Simulation summary

Formula  Space group  Case  Theory  Remark  Result  expt.
VPt2SSe5  -  neutral Pt vacancy (next to 6 Se) in a sheet, 27-atom cell, from the pure elements  PBEsol  -  defect formation energy 2.1 eV  -
TaPt2Ni  Pmmn  -  PET-OMat-S (machine-learned potential)  -  Voigt–Reuss–Hill shear modulus 98.05 GPa; VRH Young's modulus 259.8 GPa; Voigt-Reuss-Hill Poisson ratio ν_VRH 0.325; aggregate compressional wave velocity VP 4.616 km s⁻¹; transverse acoustic velocity vT in polycrystalline form 2.352 km s⁻¹; θD from elastic constants 319.9 K  -
MgGe2O5  C2/c  -  HSE06  -  calculated energy band gap 4.5 eV  -
PdCd3  P6_3/mmc  -  r²SCAN  -  atomic volume 20 A^3/atom  -
Ag2CuAl2  R-3m  (10-11) surface, 4.9 Å film  PBEsol  doubtful: the reference from which the result counts may be unsound  surface energy γ 1.2 J/m2  -
AlGa3Sb4O16  C2  -  r²SCAN  -  average electron effective mass 0.26 m_e  -
Ti5Mo  P-1  -  PBEsol  -  atomic volume 16 A^3/atom  -
gallium diiodide (GaI2)  C2  neutral V_Ga (4-fold site), I-rich limit, 48-atom supercell  PBEsol  -  defect formation energy 0.9 eV  -
MgAg2GeTe4  I-42m  neutral Mg_Ag, 32-site supercell  r²SCAN  -  avg. 1NN radial relaxation around the defect (+ outward, − inward) 0.018 angstrom; largest displacement of a host atom 0.068 angstrom  -
AgNi2GaF8(100)  Cmmm  10.0 Å thin film  HSE06  -  electron affinity (EA) 4.3 eV  -
Ta2Te2Se  C2/m  2D sheet, layer number N = 1  rVV10  -  work function φ 4.9 eV  -
VNbO4  Pmma  neutral Vac_Nb, 24-site supercell  HSE06  -  density of states within about 0.4 eV of the Fermi energy 0.030 states/eV per atom; spin polarization near the Fermi level 99.21 %; total spin magnetic moment of the cell 3 Bohr magnetons; largest on-site spin moment 0.870 Bohr magnetons  -
ordered Mn3Ge0.5Sn0.5  Pm-3  -  r2SCAN+rVV10  -  atomic volume 16 A^3/atom  -
alpha-lead(II) oxide  -  Y_Pb, 1 of 16 replaced  rVV10  doubtful: the moment doesn't fit the electron count, so bands are partly filled on this k-mesh  calculated largest eigenvalue gap in the neighborhood of the Fermi level 1.390 eV; calculated energy gap between occupied and unoccupied states 0.000 eV  undoped PbO (tetragonal alpha-PbO, P4/nmm): band gap 1.9 eV (optical measurement)
Mg3ScZn8  P3m1  neutral Mg_Zn (site 2 of 4), 36-atom supercell, referenced to the pure elements  PET-OMat-S (machine-learned potential)  -  defect formation energy 0.5 eV  -
Ca2Ir2GaSi  P4mm  Y_Ca (8-fold site), 1 of 8 replaced  r2SCAN+SOC  -  density of states within about 0.4 eV of the Fermi energy 0.421 states/eV per atom  -
BaAgCrTe3(010)  P2_1/m  8.5 Å thin film  WC  -  work function φ 3.8 eV  -
cubic Rb3Bi(110)  -  15.8 Å thin film  r²SCAN  -  electron affinity (EA) 2.3 eV  -
V4MnAl  P4/mmm  Zr_V (next to 4 Al, 1 Mn and 9 V), 1 of 16 replaced  MS0  doubtful: it includes the strain energy of another functional's geometry  substitution energy E_sub 0.4 eV  -
ScPd5In2  I4/mmm  neutral N_i, 32-site supercell  SCAN+rVV10  -  density of states within about 0.4 eV of the Fermi energy 0.318 states/eV per atom  -
Ga2Al4N5As  Cm  neutral Al_Ga (next to 4 N), 24-site supercell  OFR2  -  density of states within about 0.4 eV of the Fermi energy 0.036 states/eV per atom  -
TaNb2Mo3  P4/mmm  -  PBEsol  -  density of states within about 0.2 eV of the Fermi energy 0.584 states/eV per atom; Voigt–Reuss–Hill shear modulus 91.20 GPa; VRH Young's modulus 242.7 GPa; elastic modulus C11 415.9 GPa; elastic modulus C12 147.5 GPa; elastic modulus C13 150.4 GPa  -
Ba2Mg4Sn3Ge  P-4m2  neutral V_Sn (4-fold site), 30-site supercell  r2SCAN+rVV10  -  density of states within about 0.4 eV of the Fermi energy 0.261 states/eV per atom  -
Ir12NiRu3  Immm  -  r²SCAN  -  density of states within about 0.4 eV of the Fermi energy 0.965 states/eV per atom; excess enthalpy over a mechanical mixture of I4/mmm Ir3Ni and I4/mmm Ir3Ru 4.753 meV/atom  -